We ran vdW-DF3-opt2 on the Ti-Zn-Al compound TiZnAl [No. 71] and found that its density of states within about 0.2 eV of the Fermi level is 0.405 states/eV per atom.
When Sr5Ca3Ru2N8 [P1] is calculated with HSE06, the volume is 16.8 Å³/atom.
When the Sr-Zn-Sn compound SrZnSn [No. 194] is calculated with PBEsol, the resistivity times mean free path, ρλ (in the basal plane) is 75.59 10⁻¹⁶ Ω m², the resistivity times mean free path, ρλ (along c) is 152.3 10⁻¹⁶ Ω m², the Poisson's ratio (Hill average) is 0.204, the longitudinal speed of sound in a polycrystal is 3.897 km/s, the transverse speed of sound in a polycrystal is 2.376 km/s and the elastic Debye temperature is 260.1 K.
When the Ta-Nb-Mn-Fe compound Ta$_{4}$Nb$_{4}$MnFe [No. 65] is calculated with r2SCAN, the longest distance from Fe to its first shell of neighbours is 2.699 Å.
We ran SevenNet-0 (machine-learned potential) on the yttrium scandium indium nitride YSc$_{2}$In$_{2}$N$_{5}$ [No. 139] and found that its elastic constant C44 is 89.51 GPa, its Poisson's ratio (Hill average) is 0.283, its longitudinal speed of sound in a polycrystal is 6.930 km/s, its transverse speed of sound in a polycrystal is 3.812 km/s and its elastic Debye temperature is 540.6 K.
When the Ta-Cr-Mo-Co compound Ta$_{6}$Cr$_{2}$MoCo$_{3}$ [No. 71] is calculated with r2SCAN, the formation energy is -0.09 eV/atom.
As measured, unstrained ZrN (Fm-3m) has a = 4.575 Å. As measured, unstrained ZrN (cubic, Fm-3m) has a density of 7.3 g/cm³ (293 K). When rock-salt zirconium nitride (uniaxial strain ε = -1.5% along [111]) is calculated with r2SCAN, the lattice constant a is 4.577 Å, the density is 7.293 g/cm³, the mean distance to the nearest neighbour is 2.288 Å, the shortest distance from Zr to its first shell of neighbours is 2.288 Å, the longest distance from Zr to its first shell of neighbours is 2.288 Å and the mean transverse strain is 0.436 %.
When LiVTe2 [P63/mmc] (+2% biaxial strain in the (0001) plane, other dimensions held) is calculated with MS2, the energy relative to the unstrained cell is 6.696 meV/atom and the mean in-plane stress, positive in tension is 2.585 GPa.
When the rubidium lead thallium bromide RbPbTlBr$_{6}$ [No. 149] is calculated with TASK, the electron effective mass is 1.89 m_e.
When the rhodium nickel silicide RhNiSi$_{4}$ [No. 166] is calculated with PET-OMAD-S (machine-learned potential), the volume is 14.0 Å³/atom.
When the rubidium potassium selenide RbKSe$_{6}$ [No. 12] is calculated with r2SCAN (remark: without LO-TO splitting), the highest zone-center phonon is 365 cm-1.
We ran r2SCAN on Y$_{2}$Cu$_{2}$Sn$_{2}$Se$_{5}$S [No. 1] (remark: doubtful: this method may have relaxed the cell to another structure than the given one) and found that its hole mass (harmonic mean over directions) is 1.034 m_e.